First-principles data

Crystal; Symmetry; System; Method; Remark; Highest-frequency Γ mode without LO–TO splitting [cm⁻¹]; experimental value
hexagonal K3Mo2O7Br; #194; -; DFT (PBEsol); without LO-TO splitting; 958; -
MgZnSe2; R-3m; -; PET-MAD-S 1.6 (machine-learned potential); without LO-TO splitting; 276; -
tetragonal WMoO6; #99; at 3 GPa; MACE-MPA-0 (machine-learned potential); without LO-TO splitting; 985; -
wurtzite BeTe; -; +1.5% uniaxial strain along [11-20]; DFT (PBEsol); without LO-TO splitting; 507; BeTe (F-43m): highest zone-centre phonon = 461 cm⁻¹ (film, Raman scattering)
tetragonal Ba2ZrPbO6; #123; -; MACE-MPA-0 (machine-learned potential); without LO-TO splitting; 634; -
monoclinic CaMgZn4As4; #10; +1.5% shear strain between [100] and [010]; DFT (PBEsol); without LO-TO splitting; 232; -
orthorhombic Ga2In3YN6; #38; -; PET-OMAD-S (machine-learned potential); without LO-TO splitting; 621; -
tetragonal GeBi2Se2Te2; #119; -; PET-OMAD-S (machine-learned potential); without LO-TO splitting; 132; -
L12 AuCu3; Pm-3m; +3% uniaxial strain along [001]; CHGNet 0.3.0 (machine-learned potential); without LO-TO splitting; 184; -
2H-SiC; #186; at 15 GPa; DFT (PBE); without LO-TO splitting; 877; SiC (3C (zinc blende), F-43m) at ambient pressure: highest zone-centre phonon = 797.5 cm⁻¹ (292 K, FTIR reflectance)
ZrTa7Si8; Pmmm; -; PET-MAD-S 1.6 (machine-learned potential); without LO-TO splitting; 428; -
rhombohedral Rb2PbSeSO6; #166; -; SevenNet-0 (machine-learned potential); without LO-TO splitting; 862; -
half-Heusler YPtBi; -; -; vdW-DF2; without LO-TO splitting; 136; -
B2 AuZn; Pm-3m; -; SevenNet-l3i5 (machine-learned potential); without LO-TO splitting; 125; -
hexagonal YAgO2; #194; +3.6% biaxial strain in the (0001) plane, other dimensions held; DFT (PBE); without LO-TO splitting; 580; -
Ta3SnO6; P63/mcm; -; MACE-MPA-0 (machine-learned potential); without LO-TO splitting; 565; -